Rh2Cu5 (space group P-1), Pt substituting for Cu (next to 8 Cu and 4 Rh), 1 in 20 by HSE06 => substitution energy E$_{sub}$ -0.38 eV
Li$_2$SiTeSe$_2$ (space group Cmc2$_1$, no. 36) by PBE0-1/3 => calculated energy band gap 4.04 eV
ScS (space group P63/mmc), W substituting for Sc, 1 in 16 by SOGGA => N(E) within ~0.4 eV of E$_F$ 0.448 states/eV per atom
CaYS$_2$ (space group P6$_3$/mmc, no. 194), Sr-for-Ca substitution, substitution level 1/8 by mBEEF => N(E) within ~0.4 eV of E$_F$ 0.345 states/eV per atom
TaRuRhGe (space group I-4m2), (100) surface, 8.0 Å film by r2SCAN => mean nearest-neighbour distance 2.646 Å, slab thickness between the outermost nuclei 6.186 Å, separation of the closest pair of atoms 2.618 Å
AgCu3N4C4O4 (space group P-1, #2) by LDA (remark: doubtful: it includes the strain energy of another functional's geometry) => mixing energy relative to AgNCO and CuNCO in the Cmcm structure -8.275 meV per atom
Bi$_2$SSe$_2$ (001) (space group Pnma, no. 62), 5.8 Å slab by HISS => calculated direct gap E$_g$,dir 1.683 eV
hexagonal GeSb4Te7 (space group P-3m1), Co substituting for Ge, 1 in 4 by LDA (remark: doubtful: it includes the strain energy of another functional's geometry) => substitution energy E$_{sub}$ 1.79 eV
VPd$_2$NiGe$_2$ (space group P$\bar{4}$m2, no. 115) by PBEsol+DMFT => maximum dynamically screened moment of a d shell in the paramagnetic state 1.595 μ_B, max. instantaneous d moment 2.382 μ_B
hafnium digermanide (100) (space group Cmcm, no. 63), 9.5 Å slab by r2SCAN+SOC (remark: doubtful: it includes the strain energy of another functional's geometry) => surface energy per unit area 1.71 J m-2
Sn$_2$Te$_5$ (100) (space group C2/m, no. 12), 17.5 Å slab by SCAN => electron affinity 3.90 eV
LaNiGe$_2$ (110) (space group Pnma, no. 62), 9.0 Å slab by HSE06 (remark: doubtful: it includes the strain energy of another functional's geometry) => surface energy per unit area 1.13 J m-2
ScHfPd$_4$Ga$_2$ (space group P$\bar{6}$m2, no. 187) by r2SCAN+SOC => N(E) within ~0.4 eV of E$_F$ 0.511 states/eV per atom
SrNiAl2 (space group R3m), (11-20) surface, 6.3 Å film by HSE06 (remark: doubtful: it includes the strain energy of another functional's geometry) => surface energy per unit area 1.03 J m-2
BiSb3Te3 (space group C2/m), Cl substituting for Te (next to 3 Bi and 3 Sb), 1 in 18 by optB88-vdW (remark: doubtful: it includes the strain energy of another functional's geometry) => substitution energy E$_{sub}$ -0.85 eV
4H-carborundum, S-for-C substitution (site 1 of 2), substitution level 1/16 by r2SCAN => substitution energy E$_{sub}$ 2.94 eV
ordered Hf$_{0.5}$Zr$_{0.5}$O$_2$ (space group I4$_1$md, no. 109), neutral Hf monovacancy, 48 atoms per supercell by BEEF-vdW => net magnetic moment of the simulation cell (spin only) 4 μ_B, largest single-site spin moment (m$_{max}$) 0.632 μ_B
zinc tantalate (100) (space group Imm2, no. 44), 5.6 Å slab by PBEsol => surface energy per unit area 0.82 J m-2
Ga$_2$S$_2$Te (space group R$\bar{3}$m, no. 166), free-standing 2D crystal, 2-layer stack by r2SCAN+D4 => cleaving energy 0.29 J m-2
wolframite-type magnesium wolframate (space group P2/c, no. 13), Sb-for-W substitution, substitution level 1/4 by HSEsol => calculated widest DOS gap near the Fermi level E$_F$ 3.457 eV, calculated E$_{LUMO}$ − E$_{HOMO}$ 0.505 eV, net magnetic moment of the simulation cell (spin only) 1 μ_B, largest single-site spin moment (m$_{max}$) 0.360 μ_B [experimental value: undoped MgWO4 (wolframite, monoclinic, P2/c): band gap 4.06 eV]
Pt$_4$Ag (0001) (space group R$\bar{3}$m, no. 166), 11.6 Å slab by r2SCAN+SOC (remark: doubtful: it includes the strain energy of another functional's geometry) => surface energy per unit area 1.73 J m-2
HfTaN$_2$ (space group P$\bar{3}$m1, no. 164), Ti-for-Hf substitution, substitution level 1/9 by HSE06 => N(E) within ~0.4 eV of E$_F$ 0.343 states/eV per atom
SrAu$_4$Sn (space group F$\bar{4}$3m, no. 216), neutral Sn monovacancy, 24 atoms per supercell by r2SCAN => average displacement of first-nearest-neighbor atoms away from the defect site -0.019 Å, maximum displacement of a host atom from its unrelaxed position 0.135 Å
RbLi2AcBi2 (space group P-3m1) by MACE-MPA-0 (machine-learned potential) (remark: without LO-TO splitting) => highest Γ-point phonon frequency 305 cm⁻¹